{"formula": "FeCu4Al5", "sg": "P4/mmm, No. 123", "xc": "PET-OMat-S (machine-learned potential)", "remark": "without LO-TO splitting", "highest zone-center phonon [cm-1]": 401}
{"formula": "TaGa2Al", "sg": "I-4m2", "xc": "PBEsol", "remark": "without LO-TO splitting", "highest zone-center phonon [cm-1]": 300}
{"formula": "Ni3Cd2Sn2", "sg": "C2/m", "xc": "PET-OMat-S (machine-learned potential)", "remark": "without LO-TO splitting", "highest zone-center phonon [cm-1]": 221}
{"formula": "Bi2Te2S", "sg": "R-3m", "case": "sheet, 2 layers", "xc": "PBE+D3(BJ)", "remark": "without LO-TO splitting", "highest zone-center phonon [cm-1]": 228}
{"formula": "WMoN2", "sg": "P3m1, No. 156", "xc": "PBEsol", "remark": "without LO-TO splitting", "highest zone-center phonon [cm-1]": 745}
{"formula": "HfNbS4", "sg": "P2/m, No. 10", "xc": "PBE+D3(BJ)", "remark": "without LO-TO splitting", "highest zone-center phonon [cm-1]": 363}
{"formula": "Sn2GeSi", "sg": "R3m", "xc": "PET-OMat-S+D3(BJ) (machine-learned potential)", "remark": "without LO-TO splitting", "highest zone-center phonon [cm-1]": 332}
{"formula": "CeOS", "sg": "P3m1, No. 156", "xc": "PBE+D3(BJ)", "remark": "without LO-TO splitting", "highest zone-center phonon [cm-1]": 444}
{"formula": "Hf2WTiC4", "sg": "C2/m, No. 12", "xc": "PBE", "remark": "without LO-TO splitting", "highest zone-center phonon [cm-1]": 707}
{"formula": "BiSbSeTe2", "sg": "R3m", "xc": "PBE+D3(BJ)", "remark": "without LO-TO splitting", "highest zone-center phonon [cm-1]": 170}
{"formula": "MoGeSi", "sg": "I4mm, No. 107", "xc": "PBE", "remark": "without LO-TO splitting", "highest zone-center phonon [cm-1]": 348}
{"formula": "silver gallium oxide", "sg": "I-42d, No. 122", "xc": "MACE-MPA-0 (machine-learned potential)", "remark": "without LO-TO splitting", "highest zone-center phonon [cm-1]": 670, "experimental value": "AgGaO2 (3-layer polytype, R-3m): highest zone-centre phonon 674 cm⁻¹ (powder, Raman)"}
{"formula": "WMoSi4", "sg": "Cmme, No. 67", "xc": "PET-OMAD-S (machine-learned potential)", "remark": "without LO-TO splitting", "highest zone-center phonon [cm-1]": 421}
{"formula": "MgCd2ZnS4", "sg": "P3m1, No. 156", "xc": "PBEsol", "remark": "without LO-TO splitting", "highest zone-center phonon [cm-1]": 369}
{"formula": "InGaSe2", "sg": "R3m, No. 160", "xc": "PET-OMAD-S+D3(BJ) (machine-learned potential)", "remark": "without LO-TO splitting", "highest zone-center phonon [cm-1]": 269}
{"formula": "PbCdSSe", "sg": "R3m, No. 160", "xc": "PET-MAD-S 1.6 (machine-learned potential)", "remark": "without LO-TO splitting", "highest zone-center phonon [cm-1]": 292}
{"formula": "Fe2CoPd", "sg": "P4/mmm, No. 123", "xc": "EAM (force field)", "remark": "without LO-TO splitting", "highest zone-center phonon [cm-1]": 283}
{"formula": "SnBiSbTe4", "sg": "R3m, No. 160", "xc": "LDA", "remark": "without LO-TO splitting", "highest zone-center phonon [cm-1]": 160}
{"formula": "BiSb3Se2Te4", "sg": "Cm, No. 8", "xc": "PET-OMAD-S (machine-learned potential)", "remark": "without LO-TO splitting", "highest zone-center phonon [cm-1]": 166}
{"formula": "In2SSe2", "sg": "Cm, No. 8", "xc": "PET-OMAD-S+D3(BJ) (machine-learned potential)", "remark": "without LO-TO splitting", "highest zone-center phonon [cm-1]": 297}
{"formula": "Nb2WCrN2", "sg": "P4mm, No. 99", "xc": "PBE", "remark": "without LO-TO splitting", "highest zone-center phonon [cm-1]": 573}
{"formula": "Nb2AsP", "sg": "Imm2", "xc": "PET-MAD-S 1.6 (machine-learned potential)", "remark": "without LO-TO splitting", "highest zone-center phonon [cm-1]": 347}
{"formula": "La2AgCuSi2", "sg": "P-6m2, No. 187", "xc": "MACE-MPA-0 (machine-learned potential)", "remark": "without LO-TO splitting", "highest zone-center phonon [cm-1]": 261}
{"formula": "Bi4InSbTe9", "sg": "Cm, No. 8", "xc": "MACE-MPA-0+D3(BJ) (machine-learned potential)", "remark": "without LO-TO splitting", "highest zone-center phonon [cm-1]": 159}